Computed values

Crystal & Symmetry & Case & experimental value & Functional & Remark & Result \\
\hline
CaAl2Se4 & - & (100) film, about 7 Å thick (on the ordered crystal's own axes), with Te for the outermost Se & - & LDA & - & IP 5.9 eV \\
L12 Fe3Pt & Pm-3m & (311) surface, 6.6 Å film & - & PBEsol & - & work function Φ 4.6 eV \\
Ba2 La1 O6 Ru1 & R3̄ & As_O center, substituted fraction x = 1/18 & - & r2SCAN & not the ground state & net magnetic moment of the simulation cell (spin only) 8 μB; largest local magnetic moment (spin contribution) 1.712 μB \\
Rh5 Te8 & P3̄m1 & - & - & r2SCAN & - & lattice constant a 7.950 Å; cell parameter along the c axis 5.591 Å \\
Ga2 Ge1 O8 Sc2 & C2/m & neutral Ge_Ga center, vs. pure elements, 26 atoms/cell & - & r2SCAN & - & ΔEf 2.9 eV \\
Mo2 S8 Ti1 W1 & Pmm2 & - & - & r²SCAN+D3(BJ) & - & lattice constant a 3.196 Å; b-axis lattice constant 12.18 Å; cell parameter along the c axis 5.574 Å \\
Mn3N2 & - & (101) film, about 11 Å thick & - & HSE06 & not the ground state & average DOS within approximately ±0.2 eV of the Fermi level 0.262 states/eV per atom; spin polarisation near the Fermi level -10.48 %; largest local magnetic moment (spin contribution) 2.991 μB \\
(100)-oriented ordered InP₀.₅As₀.₅ surface & Pca2₁ & 3.6 Å slab & - & PBEsol & - & electron affinity χ 3.7 eV \\
(0001)-oriented Mg1 Ni1 O3 surface & R3̄ & 4.5 Å slab & - & rVV10 & doubtful: it includes the strain energy of another functional's geometry & surface formation energy 1.3 J/m2 \\
B1 Co2 & I4/mcm & - & ordered moment 0.81 μB (single crystal, for Co, magnetometry) & OFR2 & - & average DOS within approximately ±0.4 eV of the Fermi level 0.896 states/eV per atom; spin polarisation near the Fermi level -52.36 %; largest local magnetic moment (spin contribution) 1.172 μB \\
Co1 Mo3 Ta6 W2 & Immm & - & - & PET-OMat-S (machine-learned potential) & - & polycrystalline shear wave velocity 2.297 km s⁻¹; elastic Debye temperature θD 301.2 K \\
Br6 Cd1 V2 & - & neutral Va_Br center (next to 3 V) in a sheet, 27-site supercell & - & HSE06 & not the ground state & electron affinity χ 3.2 eV \\
AgAlS2 & P3m1 & Cr substituting for Ag, 1 in 9 & - & r2SCAN & - & net magnetic moment of the simulation cell (spin only) 5 μB; largest local magnetic moment (spin contribution) 3.977 μB \\
Al4P2AsSb & I-4 & neutral Al-on-As antisite, 40-atom cell, from the pure elements & - & PET-OMat-S+D3(BJ) (machine-learned potential) & - & ΔEf 3.4 eV \\
Sc3IrGa3 & C2/m & neutral Sc vacancy (9-fold site), 42-atom cell, from the pure elements & - & PBEsol & - & ΔEf 3.2 eV \\
Co1 Cu2 Ni2 & P3̄m1 & - & - & HSE06 & - & computed E_gap 0.0 eV \\